## LiNbO3-type MgTiO₃ (R3c, #161)
rigid-ion Morse (force field) results
volume: 10 Å³ per atom
measured: MgTiO3 (R-3): volume = 10.25 Å³/atom (diffraction)